K₂Te₂Zn [Ibam, orthorhombic]
functional: BLYP
calculated band gap Eg: 2.01 eV
experiment: band gap 3.0 eV (powder, optical)

LiPdGaCl6 [P-31c], Ge substituting for Ga, 1 in 4
functional: DFT-PBEsol
a-axis length: 6.095 Å
c-axis lattice parameter: 11.00 Å
mean distance between the dopant and its 6 nearest neighbours: 2.394 Å
relative change in volume per atom: 0.727 %

ordered Sc₀.₆In₀.₄N [R3̄m, rhombohedral], Si_{In}, 1-in-6 replacement
functional: DFT-PBEsol
a-axis length: 3.200 Å
c-axis lattice parameter: 38.59 Å
mean distance between the dopant and its 6 nearest neighbours: 2.025 Å
relative change in volume per atom: -2.894 %

K₃P [P6₃/mmc, hexagonal], (0001) surface plane, film 15.2 angstroms in thickness
functional: PET-OMat-S (machine-learned potential)
specific surface energy: 0.19 J m-2

Cs₂I₃Rb [I4/mmm, tetragonal], (1 1 0) surface plane, film 11.3 angstroms in thickness
functional: HSE06@PBE
calculated band gap Eg: 4.84 eV

AgCa₂Ge [Amm2, orthorhombic], (0 1 0) surface plane, film 7.7 angstroms in thickness
functional: PET-OMAD-S (machine-learned potential)
specific surface energy: 0.70 J m-2

potarite (PdHg) [P4/mmm]
functional: DFT-PBEsol
density of electronic states g(E) within roughly 0.2 eV on either side of the Fermi level: 0.249 states/eV per atom
mean magnitude of the group velocity on the Fermi surface: 9.992 10⁵ m/s

Sc4HfZrO10 [Pm], neutral Hf interstitial, 32-atom cell, from the pure elements
functional: SevenNet-0 (machine-learned potential)
energy of formation: 2.28 eV